Simulation summary

Sr2Ag2PAs (P-6m2) by optB86b-vdW (remark: without LO-TO splitting) -> ω_max(Γ) 218 1/cm
Nb2C (#164), -3.6% strain applied along the [0001] axis by CHGNet 0.3.0 (machine-learned potential) (remark: without LO-TO splitting) -> ω_max(Γ) 302 1/cm
CaF2-type CrO2 by GAM (remark: without LO-TO splitting) -> ω_max(Γ) 530 1/cm [expt.: CrO2 (P42/mnm): highest zone-centre phonon = 682 cm⁻¹ (polarized Raman spectroscopy)]
N (#2) by DFT-LDA (remark: doubtful: the differences between the cells may be largely numerical noise or rounding; without LO-TO splitting) -> ω_max(Γ) 2461 1/cm [expt.: N2 (Pa-3): highest zone-centre phonon = 2328 cm⁻¹ (Raman)]